First-principles data

Calculations on C16H10HgN4S4 [C2] (-1.6% biaxial strain in the (001) plane) with r²SCAN+D3(BJ) yield an average volume per atom of 12.0 A^3/atom. In the lab, unstrained C16H10HgN4S4 (C2) shows a volume of 12.51 Å³/atom (105 K, diffraction).

With MACE-MPA-0 (machine-learned potential), we obtain for Cd5S2Se2Te [P1] (Cm order with 47% unlike pairs) an average volume per atom of 23.9 A^3/atom.

Calculations on CsB3S5 [P1] with r²SCAN yield an average volume per atom of 23.8 A^3/atom.

With GGA-PBEsol, we obtain for Pd7Al [I4/mmm] an average volume per atom of 14.4 A^3/atom.

Calculations on SrAuAs [P-6m2] (+2.4% isotropic strain within the (0001) plane) with TM yield an average volume per atom of 25.2 A^3/atom.

With r²SCAN, we obtain for Ba2CN2H2 [P-3m1] an average volume per atom of 20.6 A^3/atom.

With MACE-MPA-0 (machine-learned potential), we obtain for FePd5Sb [P4/mmm] (-1.5% uniaxial strain along [110]) an average volume per atom of 16.7 A^3/atom.

Calculations on NiIrGe2 [P2_1/c] with GGA-PBEsol yield an average volume per atom of 14.3 A^3/atom.

With r²SCAN+rVV10, we obtain for NbMoSe4 [R3m] (1.5 GPa) an average volume per atom of 20.6 A^3/atom.

With PET-OMat-S (machine-learned potential), we obtain for Pt2NiSi [Fmmm] an average volume per atom of 13.6 A^3/atom.

With PET-OMat-S+D3(BJ) (machine-learned potential), we obtain for CsZnCdBO3Cl2 [R3] an average volume per atom of 25.0 A^3/atom.

With MACE-MPA-0 (machine-learned potential), we obtain for FeNiSe2 [Pnnm] an average volume per atom of 15.6 A^3/atom.

Calculations on Fe5Ni6Sn [C2/m] with r²SCAN yield an average volume per atom of 11.9 A^3/atom.

Calculations on HfMoVS6 [P312] with r²SCAN+D3(BJ) yield an average volume per atom of 19.4 A^3/atom.

Calculations on Pd2AgGe [P4/mmm] with MACE-MPA-0 (machine-learned potential) yield an average volume per atom of 15.9 A^3/atom.

With PET-MAD-S 1.6 (machine-learned potential), we obtain for BaAu [Pnma] an average volume per atom of 33.2 A^3/atom. In experiments on it, the volume is 32.83 Å³/atom (diffraction).